Simulation summary

Task: estimate the DFT (PBEsol) result for orthorhombic hafnium niobium titanium silicide (Hf₂NbTi₅Si₈) [Pmm2, no. 25].
Answer: density of states within about 0.4 eV of the Fermi energy 0.576 states/eV per atom

Q: What does rev-vdW-DF2 give for I_Se (site 7 of 7) in trigonal Se₇TeW₄ [P3m1, no. 156] (on 1 of 21 sublattice sites)?
A: The theoretical widest band gap in the vicinity of the Fermi level is 0.545 eV and the theoretical HOMO-LUMO energy gap ΔEHL is 0.000 eV.

Q: What does HSE06@PBE give for a sheet of GaSe?
A: The theoretical bandgap is 2.51 eV.

Q: What does DFT-LDA give for the (110) facet of tetragonal CoAgAl₂ intermetallic [P4/mmm, no. 123] (6.0 Å thick)?
A: The density of states within about 0.2 eV of the Fermi energy is 0.786 states/eV per atom, the spin polarization P close to the Fermi level is -9.36 % and the largest local spin magnetic moment μ_spin is 0.189 μ_B.

Task: estimate the DFT (PBEsol) result for the (001) facet of cubic Si₂Sr (9.7 Å thick).
Answer: work function Φ 3.60 eV

Task: estimate the DFT (r2SCAN) result for C15 V₂Zr [Fd3̄m, no. 227].
Answer: density of states within about 0.4 eV of the Fermi energy 1.690 states/eV per atom

Task: estimate the DFT (PBE) result for orthorhombic BiO₄Se₂Y₃ [Amm2, no. 38] (remark: doubtful: it includes the strain energy of another functional's geometry).
Answer: enthalpy of formation -2.54 eV atom⁻¹

Q: What does PBE+D3(BJ) give for neutral V_Ga (site 1 of 2) in trigonal Ga₂In₂S₃Se [P3m1, no. 156] ((0001) biaxial strain ε = +1.5%, 32-atom cell, relative to the pure elements)?
A: The formation energy is 2.97 eV.

Task: estimate the DFT (r2SCAN) result for the (100) surface of NiFe [C2/m] (12.4 Å film) (remark: doubtful: it includes the strain energy of another functional's geometry).
Answer: surface energy per unit area 2.09 J m⁻²

Task: estimate the r2SCAN+rVV10 result for the (110) surface of rock-salt PbSe [Fm-3m] (11.0 Å film).
Answer: surface energy per unit area 0.63 J m⁻²

Q: What does vdW-DF2 give for triclinic AsNa₆PS₄Se₄ [P1, no. 1]?
A: The mixing enthalpy with respect to P21 Na₃PS₂Se₂ and P21 Na₃AsS₂Se₂ is 0.395 meV atom⁻¹.

Task: estimate the DFT (PBE) result for Si_Ga in CsCl-type GaNi (on 1 of 16 sublattice sites).
Answer: a-axis length 2.913 Å, ⟨dNN⟩ (dopant site, 8-fold coordination) 2.424 Å and change in average atomic volume -0.547 %

Q: What does DFT-LDA give for Br_Te in trigonal HgSeTeZn [P3m1, no. 156] (on 1 of 9 sublattice sites) (remark: doubtful: it includes the strain energy of another functional's geometry)?
A: The substitutional energy is -0.40 eV.

Task: estimate the PBE+D3(BJ) result for a 2D sheet of monoclinic HfS₂Se₂Zr [P2/m, no. 10] (2-layer).
Answer: mh* (harmonic average over directions) 0.188 mₑ

Q: What does HSE06@PBE give for the (100) facet of monoclinic BiBrCdS₂ [C2/m, no. 12] (13.3 Å thick)?
A: The E_vac − E_CBM is 3.99 eV.

Task: estimate the B3LYP result for the (001) facet of scheelite-type MoO₄Pb (12.0 Å thick).
Answer: theoretical lowest direct band-gap energy E_dir 4.228 eV

Q: What does DFT (PBEsol) give for the (001) facet of orthorhombic BaSn intermetallic [Cmcm, no. 63] (9.4 Å thick)?
A: The work function Φ is 3.00 eV.

Task: estimate the hybrid DFT (HSE06) result for the (101̄0) facet of hexagonal CdSe (3.7 Å thick).
Answer: theoretical lowest direct band-gap energy E_dir 2.640 eV
Measurements on bulk CdSe (α, P63mc) find a band gap of 1.74 eV (298 K).

Q: What does PBE+D3(BJ) give for monoclinic MoS₂Se₂Ta [Cm, no. 8]?
A: The volume is 19.0 Å³ per atom.

Q: What does DFT (PBE) give for the (100) facet of orthorhombic manganese iron germanide (Mn₂FeGe) [Ama2, no. 40] (8.3 Å thick)?
A: The work function Φ is 4.58 eV.

Task: estimate the WC result for trigonal Be₂CCaS [P3m1, no. 156] (remark: doubtful: it includes the strain energy of another functional's geometry).
Answer: enthalpy of formation -0.61 eV atom⁻¹

Q: What does DFT (PBE) give for a 2D sheet of strontium calcium cadmium bromide (SrCa₃Cd₄Br₁₆)?
A: The E_vac − E_CBM is 4.13 eV.

Task: estimate the DFT (PBEsol) result for the (110) facet of tetragonal CNV₂ [P4/mmm, no. 123] (4.1 Å thick).
Answer: density of states within about 0.2 eV of the Fermi energy 1.030 states/eV per atom

Task: estimate the hybrid DFT (HSE06) result for a neutral Sn vacancy (next to 2 S and 4 Se) in a sheet of SnSSe (27-atom cell).
Answer: theoretical widest band gap in the vicinity of the Fermi level 1.557 eV and theoretical HOMO-LUMO energy gap ΔEHL 1.557 eV

Task: estimate the DFT (PBEsol) result for a 2D sheet of GaS₃Sb₃SeTe₂.
Answer: enthalpy of mixing from the two-dimensional end members Sb₃GaSe₄Te₂ and Sb₃GaS₄Te₂ of the same structure type 10.96 meV atom⁻¹

Task: estimate the rSCAN result for the (001) facet of B1 MgSe (8.2 Å thick).
Answer: E_vac − E_CBM 3.23 eV

Q: What does SevenNet-l3i5 (machine-learned potential) give for Ag2PdSn [P21/m]?
A: The enthalpy of formation is -0.22 eV atom⁻¹.

Q: What does DFT (r2SCAN) give for the (110) surface of SiO2 [I-4] (12.5 Å film)?
A: The theoretical lowest direct band-gap energy E_dir is 4.312 eV.
As measured, bulk SiO2 (P42/mnm) has an optical gap of 8.75 eV (single crystal, 290 K, optical absorption threshold).

Q: What does HSE06@PBE give for the (001) facet of monoclinic cadmium tin oxide (CdSnO₃) [C2/m, no. 12] (7.0 Å thick)?
A: The theoretical bandgap is 2.61 eV.
In experiments on bulk CdSnO3 (Pnma), the band gap is 3.0 eV (powder).

Task: estimate the optB88-vdW result for a (100)-oriented film of FPSrZn (≈8 Å thick, Zn → Ni substitution at the outermost Zn sites).
Answer: work function Φ 4.00 eV

Task: estimate the DFT (PBEsol) result for tetragonal Zr₂Ni intermetallic [I4/mcm, no. 140].
Answer: density of states within about 0.2 eV of the Fermi energy 1.027 states/eV per atom

Task: estimate the DFT (PBEsol) result for the (100) facet of tetragonal sodium aluminum silicide (NaAlSi) [P4/nmm, no. 129] (4.1 Å thick).
Answer: E_vac − E_VBM 3.23 eV